DFT results

La2Sc3P4As (Imm2), +0.8% biaxial strain in the (010) plane
functional: DFT-r2SCAN
volume per atom: 23.2 Å³ per atom

Sb4Se4BrCl3 (P3m1)
functional: r2SCAN+D3(BJ)
volume per atom: 28.6 Å³ per atom

Nb2Ir3Pt3 (Fmmm)
functional: r2SCAN-L
volume per atom: 15.5 Å³ per atom

Sn4PbGeSi2 (I-4)
functional: DFT (LDA)
volume per atom: 28.2 Å³ per atom

Nb2W3C2N3 (P3m1)
functional: SOGGA11
volume per atom: 10.5 Å³ per atom

SnO (Pmn21)
functional: rev-vdW-DF2
volume per atom: 19.1 Å³ per atom
experiment: SnO (P4/nmm): volume 18.13 Å³/atom (296 K, diffraction)

TiAu3 (R-3m)
functional: MACE-MPA-0 (machine-learned potential)
volume per atom: 17.8 Å³ per atom

Mg2Ag2PdSn (Cm)
functional: DFT-PBEsol
volume per atom: 17.6 Å³ per atom

Cd3Hg2Se5 (R3m), (10-10) biaxial strain, ε = +1%
functional: Stillinger-Weber (force field)
volume per atom: 28.2 Å³ per atom

TaNi (P4/nmm)
functional: DFT-PBEsol
volume per atom: 14.1 Å³ per atom

chalcopyrite CuGaSe2 (I-42d)
functional: PET-OMat-S (machine-learned potential)
volume per atom: 22.6 Å³ per atom
experiment: volume 21.76 Å³/atom (293 K, diffraction)

BaCu2In (R-3m)
functional: DFT-PBEsol
volume per atom: 24.2 Å³ per atom

RbK2H2F (I4/mmm)
functional: DFT-PBEsol
volume per atom: 21.9 Å³ per atom

NaGaIn2Br6 (R-3)
functional: r2SCAN+SOC
volume per atom: 31.0 Å³ per atom

Mg3ZnO4 (C2/m), (100) biaxial strain, ε = +1.5%
functional: rigid-ion Morse (force field)
volume per atom: 9.6 Å³ per atom

CdGe2As2 (R-3m)
functional: rVV10
volume per atom: 22.7 Å³ per atom

ZrIr2Ni (P4/mmm)
functional: DFT (LDA)
volume per atom: 14.1 Å³ per atom

MgCdHg3S5 (R3m), (10-10) biaxial strain, ε = -3%
functional: DFT-r2SCAN
volume per atom: 24.5 Å³ per atom

BaPtSb2 (P2/m)
functional: DFT-r2SCAN
volume per atom: 29.7 Å³ per atom

Nb2O5 (Ama2)
functional: DFT-r2SCAN
remark: doubtful: the cells may differ in a second way, such as a distortion that only some of them made, so their differences needn't come from the stated change
volume per atom: 22.8 Å³ per atom
experiment: Nb2O5 (C2/c): volume 11.91 Å³/atom (diffraction)

Pb2CdSSe2 (Imm2)
functional: DFT-r2SCAN
volume per atom: 26.3 Å³ per atom

CaNaSCl (R3m)
functional: rVV10
volume per atom: 24.3 Å³ per atom

Rh2AgGe (P4/mmm)
functional: DFT-HSE06
volume per atom: 14.5 Å³ per atom

SnGe2Si6C (Cm)
functional: DFT-HSE06
volume per atom: 19.7 Å³ per atom

Na2Al2Se3S (P1)
functional: DFT-PBEsol
volume per atom: 23.6 Å³ per atom

CaMgZnAl (F-43m), under an applied pressure of 1.5 GPa
functional: DFT-PBEsol
volume per atom: 20.0 Å³ per atom

ScPd2Ag (P4/mmm)
functional: DFT-r2SCAN
volume per atom: 16.2 Å³ per atom

SrMgCuZn (R3m)
functional: MACE-MPA-0 (machine-learned potential)
volume per atom: 25.0 Å³ per atom

W3GeSi2 (P4/mmm)
functional: DFT-r2SCAN
volume per atom: 14.4 Å³ per atom

Al3PAs2 (I-4m2), (110) biaxial strain, ε = +1.6%
functional: DFT-PBEsol
volume per atom: 22.4 Å³ per atom

YScIn2N4 (P2/m), (001) biaxial strain, ε = +2.4%
functional: DFT-PBEsol
volume per atom: 13.1 Å³ per atom

VRuCoPt (Pmmm)
functional: DFT-r2SCAN
volume per atom: 12.8 Å³ per atom